{"compound": "C36 ZrFe2", "space_group": "P63/mmc", "method": "DFT (r2SCAN)", "B0 [GPa]": 135, "experiment": "ZrFe2 (Fd-3m): bulk modulus = 148.2 GPa (longitudinal and transverse sound velocities)"}
{"compound": "SbP", "space_group": "R3m", "method": "r2SCAN+D4", "ρ [g/cm3]": 5.48, "energy relative to competing phases [meV per atom]": 85, "density of states at the Fermi level [per eV per atom]": 0.07}
{"compound": "Sr₃Au₄Sn₄", "space_group": "Immm", "system": "gap: HSE06, wavelength: 365, period: 100, width: 30, height: 150", "method": "an index that was given by hand", "remark": "with an index that was given by hand", "wire-grid polarisation extinction ratio for 365 nm light [dB]": 25.4, "wire-grid transmission for the passed polarisation at 365 nm [%]": 65, "n_film(365 nm)": 2.31, "imaginary refractive index k of the film at 365 nm": 2.35}
{"compound": "FeSi-type rhodium silicide", "method": "DFT (PBEsol)", "modulus of elasticity in shear [GPa]": 95, "E [GPa]": 253}
{"compound": "inverse trirutile Cr₂WO₆", "space_group": "P4₂/mnm", "method": "HSE06, on the structure from r2SCAN+U, of the electrons alone, at long wavelengths", "birefringence δ": 0.141, "refractive index n": 2.374}
{"compound": "VOF2", "space_group": "I4cm", "method": "PBE0", "max. atomic moment [Bohr magnetons]": 0.71, "magnetic polarization J [T]": 0.00, "energy advantage of parallel spin alignment over the best alternative arrangement [meV per magnetic atom]": -11}
{"compound": "AgZnGaPo₃", "space_group": "Cm", "system": "(010) surface", "method": "r2SCAN+rVV10", "surface formation energy [J/m2]": 0.32}
{"compound": "Li₅BiS₄", "space_group": "Immm", "method": "strained cells' levels (r2SCAN, without spin-orbit coupling)", "electron DP constant [eV]": 3.7}
{"compound": "Ta13W3", "space_group": "Amm2", "method": "anisotropic Eliashberg theory in r2SCAN", "Tc within anisotropic Migdal-Eliashberg theory at the r2SCAN level [K]": 5.0}
{"compound": "Ag₂HgGeTe₄", "space_group": "I4̄2m", "method": "r2SCAN+rVV10", "modulus of elasticity in shear [GPa]": 13, "E [GPa]": 36}
{"compound": "Ba₂InO₃Cl", "space_group": "P4/nmm", "method": "DFT (r2SCAN)", "ρ [g/cm3]": 5.80, "energy relative to competing phases [meV per atom]": -32, "cohesive energy (E_coh) [eV/atom]": 4.91}
{"compound": "Ba3In4O9", "space_group": "R32", "method": "r2SCAN0", "net magnetic moment μ [μB/atom]": 0.00}
{"compound": "Ti₄ON", "space_group": "I4₁md", "system": "(112) surface", "method": "DFT (r2SCAN)", "surface formation energy [J/m2]": 2.31}
{"compound": "Mg4In5Al", "space_group": "P4/m", "system": "(201) surface", "method": "DFT (r2SCAN)", "workfunction [eV]": 3.93}
{"compound": "BaMn2Si2O7", "space_group": "C2/c", "method": "r2SCAN+U", "modulus of elasticity in shear [GPa]": 33, "E [GPa]": 85}
{"compound": "BiSb₃Se₆", "space_group": "P2₁/m", "system": "(201̄) surface", "method": "r2SCAN+rVV10", "surface formation energy [J/m2]": 0.26}